Q: What does HSE06 give for Ca4H6BrCl in No. 12 (remark: doubtful: it includes the strain energy of another functional's geometry)?
A: The energy of mixing from Ca2H3Br and Ca2H3Cl in the P-3m1 structure is 2.601 meV/atom.

Task: estimate the PBEsol result for Hf2AlO in No. 194.
Answer: lowest optical phonon at the zone centre (negative if imaginary) 60.59 cm⁻¹, resistivity from phonons at 300 K (in the basal plane) 55.47 μΩ cm, resistivity from phonons at 300 K (along c) 77.11 μΩ cm, electron-phonon coupling constant λ 0.565 and electrons' mean free path at 300 K 3.131 nm

Task: estimate the PBEsol result for Cu2IrZn in No. 123.
Answer: elastic Debye temperature 349.0 K

Task: estimate the PBEsol result for Ta3Ir in No. 223 (remark: without LO-TO splitting).
Answer: highest zone-center phonon frequency 277 cm⁻¹

Task: estimate the HSE06 result for CrNiIrPt in No. 47.
Answer: net magnetic moment 1.09 μB per atom

As measured, Cr3PtN (Pm-3m) has a = 3.879 Å (experimental column of Table 9.1).
Task: estimate the r2SCAN result for Cr3PtN in Pm-3m.
Answer: lattice constant a 3.807 Å, density 10.98 g/cm³, mean distance to the nearest neighbour 2.061 Å and mean distance from Cr to its 2 nearest neighbours 1.904 Å

Task: estimate the r2SCAN result for NbPdCu4 in F-43m.
Answer: electron-phonon coupling constant λ 0.635 and electrons' mean free path at 300 K 2.311 nm

Q: What does PBEsol give for SnNb2O6 in C2/c (-1.2% uniaxial strain along [100]) (remark: without LO-TO splitting)?
A: The highest zone-center phonon frequency is 878 cm⁻¹.

Task: estimate the PBEsol result for TiNbZn2 in No. 123 (+2% strain along [100], no Poisson relaxation).
Answer: lowest optical phonon at the zone centre (negative if imaginary) 143.3 cm⁻¹

Q: What does r2SCAN give for Na2InGaH4 in No. 38 (+2.4% strain along [001], no Poisson relaxation)?
A: The mean distance to the nearest neighbour is 1.905 Å, the shortest distance from Na to its first shell of neighbours is 2.433 Å and the longest distance from Na to its first shell of neighbours is 2.613 Å.

Q: What does vdW-DF-cx give for As5P3 in No. 156 (uniaxially strained by +1% along [11-20])?
A: The volume is 22.5 Å³ per atom.

Q: What does SevenNet-l3i5 (machine-learned potential) give for Ca3SeC3 in P-6m2 (-2.25% uniaxial strain along [0001], other dimensions held) (remark: without LO-TO splitting)?
A: The highest zone-center phonon frequency is 1758 cm⁻¹.

Q: What does SevenNet-l3i5+D3(BJ) (machine-learned potential) give for SO3 in No. 14 (biaxially strained by +2.25% in the (001) plane) (remark: without LO-TO splitting)?
A: The highest zone-center phonon frequency is 1429 cm⁻¹.

Q: What does PBEsol give for AuCuGa2Te4 in No. 121?
A: The calculated band gap is 0.00 eV.

Task: estimate the r2SCAN result for Ag2GeTe2S in No. 36 (at p = 3 GPa).
Answer: lattice constant a 12.88 Å, lattice constant b 7.291 Å, lattice constant c 6.742 Å, density 6.040 g/cm³, mean distance to the nearest neighbour 2.430 Å and shortest distance from Ge to its first shell of neighbours 2.289 Å

Q: What does HISS give for PtAl4 in No. 166?
A: The lowest optical phonon at the zone centre (negative if imaginary) is 92.18 cm⁻¹.

When ZrTe2 (P-3m1) is measured, the density is 6.38 g/cm³.
Q: What does r²SCAN+rVV10 give for ZrTe2 in No. 166?
A: The density is 5.978 g/cm³, the mean distance to the nearest neighbour is 2.906 Å, the lattice constant a is 3.989 Å, the lattice constant c is 20.95 Å and the mean distance from the Te site to its 3 nearest neighbours is 2.906 Å.

Task: estimate the HSE12s result for KInSe in No. 63 (with the lattice vectors of KAuSe) (remark: without LO-TO splitting).
Answer: highest zone-center phonon frequency 222 cm⁻¹

Q: What does WC give for TiNbAl in No. 194?
A: The calculated band gap is 0.00 eV.

Q: What does PBEsol give for Pb2CrO4 in I4/mmm?
A: The net magnetic moment is 0.29 μB per atom.

Q: What does PET-OMat-S (machine-learned potential) give for ScW in No. 129 (with the lattice vectors of TiW) (remark: without LO-TO splitting)?
A: The highest zone-center phonon frequency is 308 cm⁻¹.

Q: What does HSE06 give for SrLaAgSSe2 in Cmcm (remark: without LO-TO splitting)?
A: The highest zone-center phonon frequency is 241 cm⁻¹.

Task: estimate the AM05 result for InAl4SbAs4 in No. 44 (biaxially strained by +1.5% in the (001) plane).
Answer: energy relative to the unstrained cell 3.211 meV/atom and mean in-plane stress, positive in tension 1.347 GPa

Q: What does PET-OMAD-S (machine-learned potential) give for B1 CdO (biaxially strained by -1.5% in the (110) plane)?
A: The energy relative to the unstrained cell is 3.629 meV/atom and the mean in-plane stress, positive in tension is -2.998 GPa.

Task: estimate the CAM-B3LYP result for KLiO2 in No. 194.
Answer: calculated smallest direct gap 6.692 eV

Task: estimate the PBEsol result for TaPt2 in No. 139.
Answer: elastic constant C13 190.2 GPa, elastic constant C33 497.6 GPa, elastic constant C44 103.5 GPa and Poisson's ratio (Hill average) 0.378

Task: estimate the LDA result for Sn2TiS3Se3 in R3.
Answer: volume 22.4 Å³ per atom

Q: What does PBEsol give for GeSi7C8 in No. 115?
A: The hole mass (harmonic mean over directions) is 0.505 m_e, the shear modulus (Hill average) is 181.5 GPa, the Young's modulus (Hill average) is 425.8 GPa, the elastic constant C11 is 494.7 GPa and the elastic constant C12 is 22.95 GPa.

Q: What does HSE12s give for HfMnAu4 in No. 123 (at p = 16 GPa)?
A: The volume is 16.4 Å³ per atom.

Q: What does r2SCAN give for Ta3Ru in No. 225?
A: The elastic constant C44 is 71.57 GPa, the Poisson's ratio (Hill average) is 0.341, the longitudinal speed of sound in a polycrystal is 4.682 km/s, the transverse speed of sound in a polycrystal is 2.298 km/s and the elastic Debye temperature is 300.7 K.

Q: What does AM05 give for Sr2YScPt4Zn2 in C222?
A: The density of states within about 0.2 eV of the Fermi level is 0.478 states/eV per atom.

Q: What does PBEsol give for Ti6NbMoC4 in No. 160?
A: The resistivity at 300 K is 51.7 μΩ cm.